Stillinger-Weber (force field) gives rhombohedral Hg₂Cd₃SeTe₄ (R3m) (-2.4% biaxial strain in the (10-10) plane, other dimensions held) (remark: without LO-TO splitting) a top optical phonon of 244 cm-1.

DFT-HSE06 predicts that tetragonal Al₂ZnNiCa (I4mm) (on the lattice of SrNiZnAl2) (remark: without LO-TO splitting) has a top optical phonon of 286 cm-1.

HSE06+D3 gives TeCl3 (Cm) (at 2 GPa) (remark: without LO-TO splitting) a top optical phonon of 341 cm-1.

HISS predicts that orthorhombic Si₄GeSn₃ (Pmm2) (at 2 GPa) (remark: without LO-TO splitting) has a top optical phonon of 476 cm-1.

DFT-PBEsol gives rhombohedral Al₂GaB₂N₅ (R3m) (-0.75% biaxial strain in the (0001) plane) (remark: without LO-TO splitting) a top optical phonon of 1186 cm-1.

MACE-MPA-0 (machine-learned potential) predicts that monoclinic Pd₂ScZn₂ (C2/m) (remark: without LO-TO splitting) has a top optical phonon of 180 cm-1.

HISS gives tetragonal Ir₂Nb₂Ca (I4/mmm) (remark: without LO-TO splitting) a top optical phonon of 261 cm-1.

MACE-MPA-0 (machine-learned potential) gives orthorhombic AlGa₅P₄Sb₂ (Pmm2) (+1.5% biaxial strain in the (001) plane) (remark: without LO-TO splitting) a top optical phonon of 386 cm-1.

DFT-HSE06 predicts that monoclinic PtSn₂HfS₈ (C2/m) (-1.5% biaxial strain in the (100) plane) (remark: without LO-TO splitting) has a top optical phonon of 347 cm-1.

DFT-PBEsol gives tetragonal BiBa₂Na₂Sb (P4̄m2) (remark: without LO-TO splitting) a top optical phonon of 146 cm-1.

DFT-r2SCAN gives tetragonal Ni₂NbSi₂ (I4/mmm) (on the lattice of ZrNi2Si2) (remark: without LO-TO splitting) a top optical phonon of 508 cm-1.

rVV10 gives C2HgN2 (I-42d) (at 1 GPa) (remark: without LO-TO splitting) a top optical phonon of 2196 cm-1. When C2HgN2 (I-42d) at ambient pressure is measured, the highest zone-centre phonon is 2194 cm⁻¹ (infrared spectroscopy).